Simulation summary

Ta_Hf in HfTi4N5 [I4/mmm, #139] (1 out of 5) was studied in r2SCAN+SOC, where its N(E) within ~0.4 eV of EF equals 0.411 states/eV per atom.

Zr_Co in hcp cobalt (1 out of 36) was studied in r2SCAN, where its N(E) within ~0.4 eV of EF equals 0.851 states/eV per atom, its spin polarisation in the vicinity of the Fermi level equals -66.77 % and its highest spin magnetic moment among all atomic sites equals 1.898 μB.

L12 Fe3Ge was studied in r2SCAN, where its N(E) within ~0.4 eV of EF equals 0.495 states/eV per atom, its spin polarisation in the vicinity of the Fermi level equals 2.63 % and its highest spin magnetic moment among all atomic sites equals 2.749 μB. Measurements on it find an ordered moment of 2.2 μB (for Fe, by magnetisation measurements).

Ge_Sn (site 3 of 3) in Mg6Sn5Bi [C2/m, #12] (1 out of 10) was studied in r2SCAN+SOC, where its N(E) within ~0.4 eV of EF equals 0.384 states/eV per atom.

Within HSE06, Mg_Sn in CaGa2Sn [Pnma, #62] (1 out of 8) is found to have a N(E) within ~0.4 eV of EF of 0.212 states/eV per atom.

Within PBEsol, NiHfP2 [P4/nmm, #129] (remark: doubtful: the average over energy may be far from the value at the Fermi level itself, and can even change the other way) is found to have a N(E) within ~0.4 eV of EF of 0.498 states/eV per atom.

Neutral V_Ta (site 1 of 3) in Ti5Ta3C4 [Cm, #8] (24 atoms/cell) was studied in PBEsol, where its N(E) within ~0.4 eV of EF equals 0.589 states/eV per atom.

Within r2SCAN+D3(BJ), neutral V_Pt in 1T-platinum diselenide (27 atoms/cell) (remark: doubtful: the cell, or its vacuum, may be too small for this result) is found to have a N(E) within ~0.4 eV of EF of 0.235 states/eV per atom.

Within r2SCAN+rVV10, Br substituting for Te (site 6 of 6) in HfMo3Se2Te6 [P3m1] (1 in 24) is found to have a N(E) within ~0.4 eV of EF of 0.208 states/eV per atom.

Zr_Mo (site 1 of 2) in molybdenum mononitride [P31c, #159] (1 out of 16) was studied in r2SCAN, where its N(E) within ~0.4 eV of EF equals 0.414 states/eV per atom.

Within PBEsol, neutral S_Ti in TiSnS2Se2 [Cm, #8] (36 atoms/cell) is found to have a N(E) within ~0.4 eV of EF of 0.261 states/eV per atom.

Within r2SCAN+rVV10, neutral O_i in Hf10In3Sb3 [P-62m, #189] (32 atoms/cell) is found to have a N(E) within ~0.4 eV of EF of 0.534 states/eV per atom.

Within HSEsol, Cu_Mg in MgZrRuRh [P4mm, #99] (1 out of 8) is found to have a N(E) within ~0.4 eV of EF of 0.343 states/eV per atom.

Li_Pd (14-fold site) in Mg2Pd5P2 [P4/mmm, #123] (1 out of 20) was studied in r2SCAN-L, where its N(E) within ~0.4 eV of EF equals 0.248 states/eV per atom.

In_W in WAlO4 [Cmmm, #65] (1 out of 4) was studied in PBEsol (remark: doubtful: a missing or small moment may come from starting with too little spin, or none), where its N(E) within ~0.4 eV of EF equals 0.127 states/eV per atom.

NbWO4 [I41md, #109] was studied in rev-vdW-DF2, where its N(E) within ~0.4 eV of EF equals 0.329 states/eV per atom.

Within r2SCAN+SOC, S_O (4-fold site) in SrPuO4 [R-3m, #166] (1 out of 16) (remark: doubtful) is found to have a N(E) within ~0.4 eV of EF of 0.365 states/eV per atom.

W_Pt (site 1 of 2) in D0c Pt3Al (1 out of 24) was studied in r2SCAN+SOC, where its N(E) within ~0.4 eV of EF equals 0.497 states/eV per atom.

Neutral Pt_Nb in Nb2PtPd9 [P4/mmm, #123] (24 atoms/cell) was studied in HSE06, where its N(E) within ~0.4 eV of EF equals 0.411 states/eV per atom.

Within HSE06, Hg_In in Mg5PdIn [P4/mmm, #123] (1 out of 4) is found to have a N(E) within ~0.4 eV of EF of 0.318 states/eV per atom.

Neutral V_C (next to 6 Zr) in Zr3NbGa2C2 [P3m1, #156] (32 atoms/cell) was studied in PBEsol, where its N(E) within ~0.4 eV of EF equals 0.443 states/eV per atom.

A neutral Se-on-Ga antisite in Cr2GaSe4 [Fd-3m] (28-atom cell) was studied in PBEsol, where its N(E) within ~0.4 eV of EF equals 0.353 states/eV per atom, its spin polarisation in the vicinity of the Fermi level equals 12.92 %, its net magnetic moment of the simulation cell (spin only) equals 23.65 μB and its highest spin magnetic moment among all atomic sites equals 2.921 μB.

Ge_Ga in Sc4RuCu2Ga [R-3m, #166] (1 out of 4) was studied in r2SCAN, where its N(E) within ~0.4 eV of EF equals 0.565 states/eV per atom.

Within HSE06, neutral Pd_Al in TiPd9Al2 [P4/mmm, #123] (48 atoms/cell) is found to have a N(E) within ~0.4 eV of EF of 0.492 states/eV per atom.

Within r2SCAN, neutral Al_Pt (4-fold site) in Sr2Pt3PdAl4 [P-4m2, #115] (30 atoms/cell) is found to have a N(E) within ~0.4 eV of EF of 0.466 states/eV per atom.

Within OFR2, Ca5Zn3 [Fmmm] is found to have a N(E) within ~0.4 eV of EF of 0.857 states/eV per atom.

Within OFR2, Ba3Fe2ZnO9 [P-3m1, #164] is found to have a N(E) within ~0.4 eV of EF of 0.262 states/eV per atom, a spin polarisation in the vicinity of the Fermi level of -35.57 % and a highest spin magnetic moment among all atomic sites of 2.345 μB.

Within HSE06, Sb_Mo in NbMoCN [P-6m2, #187] (1 out of 8) is found to have a N(E) within ~0.4 eV of EF of 0.288 states/eV per atom.

PdAu3In2 [C2/m, #12] was studied in OFR2, where its N(E) within ~0.4 eV of EF equals 0.305 states/eV per atom.

Within r2SCAN+D3(BJ)-ATM, neutral V_Ga in Zr6AuGa [Pm-3, #200] (32 atoms/cell) is found to have a N(E) within ~0.4 eV of EF of 0.953 states/eV per atom.

Within SOGGA11, neutral Al_i in Sr2In2Al [C2/m, #12] (30 atoms/cell) is found to have a N(E) within ~0.4 eV of EF of 0.457 states/eV per atom.

Within HSE06, Zn substituting for Si in Ba2PtSi [Amm2] (1 in 8) is found to have a N(E) within ~0.4 eV of EF of 0.489 states/eV per atom.